When unstrained Li (Im-3m) is measured, the volume is 21.61 Å³/atom (293 K, diffraction). When bcc Li ((001)-plane biaxial strain: -1.5%) is calculated with PET-MAD-S 1.6 (machine-learned potential), the volume per atom is 21.3 Å³/atom. When B3 BeS is calculated with DFT-r2SCAN, the volume per atom is 14.5 Å³/atom. We ran DFT-r2SCAN on LaSi₂Ge₂ (P3̄m1) and found that its volume per atom is 21.7 Å³/atom. When NiSi2 (Fm-3m) is measured, the volume is 13.17 Å³/atom (diffraction). When fluorite-type NiSi₂ is calculated with DFT-PBEsol, the volume per atom is 13.0 Å³/atom. As measured, BAs (F-43m) has a volume of 13.63 Å³/atom (diffraction). We ran GFN1-xTB (tight binding) on cubic BAs and found that its volume per atom is 13.1 Å³/atom. When B₂AsBi (P4̄m2) is calculated with PET-OMat-S (machine-learned potential), the volume per atom is 17.3 Å³/atom. As measured, ZnO (P63mc) at ambient pressure has a volume of 11.90 Å³/atom (298 K, diffraction). We ran Tersoff (force field) on ZnO (F4̄3m) (at 8 GPa) and found that its volume per atom is 11.2 Å³/atom. Experiment gives Ti (P63/mmc) a volume of 17.64 Å³/atom (diffraction). When ω-Ti is calculated with DFT-r2SCAN, the volume per atom is 17.0 Å³/atom. Measurements on Pt2La (Fd-3m) find a volume of 19.63 Å³/atom (diffraction). We ran SevenNet-0 (machine-learned potential) on C15 Pt₂La and found that its volume per atom is 20.3 Å³/atom. When WSi (Pm3̄m) is calculated with DFT-PBEsol, the volume per atom is 13.9 Å³/atom. Experiment gives RuAs2 (Pnnm) a volume of 16.61 Å³/atom (diffraction). We ran PET-OMAD-S (machine-learned potential) on marcasite-type RuAs₂ and found that its volume per atom is 16.6 Å³/atom. Measurements on TaC (Fm-3m) at ambient pressure find a volume of 11.04 Å³/atom (diffraction). We ran DFT-PBE on B1 TaC (at 4 GPa) and found that its volume per atom is 11.1 Å³/atom. As measured, ZnS (F-43m) at ambient pressure has a volume of 20.51 Å³/atom (diffraction). We ran CHGNet 0.3.0 (machine-learned potential) on zinc-blende ZnS (F-43m) (at 9 GPa) and found that its volume per atom is 18.4 Å³/atom. As measured, Ta3Au (Pm-3n) has a volume of 17.78 Å³/atom (diffraction). When A15 Ta3Au (Pm-3n) is calculated with DFT-r2SCAN, the volume per atom is 17.7 Å³/atom. When AlBNAs (R3m) is calculated with PBEsol+D3, the volume per atom is 12.3 Å³/atom. We ran GFN1-xTB (tight binding) on ordered Ga₀.₅Al₀.₅As (P3m1) (+1.2% uniaxial strain parallel to [0001]) and found that its volume per atom is 23.0 Å³/atom. Experimentally, unstrained MgMoN2 (P63/mmc) has a volume of 9.68 Å³/atom (298 K, diffraction). When MgMoN2 (P63/mmc) (+1% biaxial strain in the (0001) plane) is calculated with DFT-PBEsol, the volume per atom is 9.7 Å³/atom. When unstrained Zr (P63/mmc) is measured, the volume is 23.28 Å³/atom (diffraction). When α-Zr (P63/mmc) (+2% biaxial strain in the (0001) plane) is calculated with DFT-r2SCAN, the volume per atom is 24.1 Å³/atom. Experiment gives GaAs (F-43m) at ambient pressure a volume of 22.59 Å³/atom (diffraction). When zinc-blende GaAs (F-43m) (at 1.5 GPa) is calculated with DFT-PBEsol, the volume per atom is 22.2 Å³/atom. In the lab, Nb (Im-3m) shows a volume of 18.56 Å³/atom (diffraction). We ran DFT-r2SCAN on Nb (Im-3m) and found that its volume per atom is 18.0 Å³/atom. Experiment gives unstrained AuCs (Pm-3m) a volume of 38.71 Å³/atom (diffraction). When AuCs (Pm3̄m) ((110)-plane biaxial strain: +1.2%) is calculated with DFT-PBEsol, the volume per atom is 36.3 Å³/atom. When Pb₃MgS₄ (Pm3̄m) is calculated with PET-OMAD-S (machine-learned potential), the volume per atom is 24.1 Å³/atom. We ran DFT-PBEsol on CdZnTe2 (P-4m2) and found that its volume per atom is 31.0 Å³/atom. Experiment gives unstrained AlAs (F-43m) a volume of 22.67 Å³/atom (diffraction). We ran MS2 on zinc-blende AlAs (F-43m) (-1% biaxial strain in the (111) plane) and found that its volume per atom is 22.6 Å³/atom. We ran PET-OMat-S+D3(BJ) (machine-learned potential) on cubic K₂CsSb (at 6 GPa) and found that its volume per atom is 30.9 Å³/atom. Experimentally, Bi (R-3m) has a volume of 35.07 Å³/atom (78 K, diffraction). When alpha-Bi is calculated with PET-OMAD-S (machine-learned potential), the volume per atom is 34.4 Å³/atom. We ran DFT-r2SCAN on B2 ScMg (Pm-3m) and found that its volume per atom is 23.3 Å³/atom. In the lab, Rb2PtCl6 (Fm-3m) shows a volume of 26.81 Å³/atom (diffraction). When vacancy-ordered double perovskite Rb2PtCl6 (Fm-3m) is calculated with WC, the volume per atom is 26.6 Å³/atom. When Zr2NbCN2 (P-3m1) is calculated with DFT-PBEsol, the volume per atom is 11.6 Å³/atom. Experimentally, HgY (Pm-3m) has a volume of 24.96 Å³/atom (diffraction). We ran DFT (LDA) on HgY (Pm3̄m) and found that its volume per atom is 23.8 Å³/atom. When ordered Ge₀.₂₅Si₀.₇₅ (R3m) is calculated with DFT-PBEsol, the volume per atom is 20.6 Å³/atom. When BP (F-43m) at ambient pressure is measured, the volume is 11.77 Å³/atom (diffraction). We ran PET-OMat-S+D3(BJ) (machine-learned potential) on wurtzite BP (at 6 GPa) and found that its volume per atom is 11.1 Å³/atom.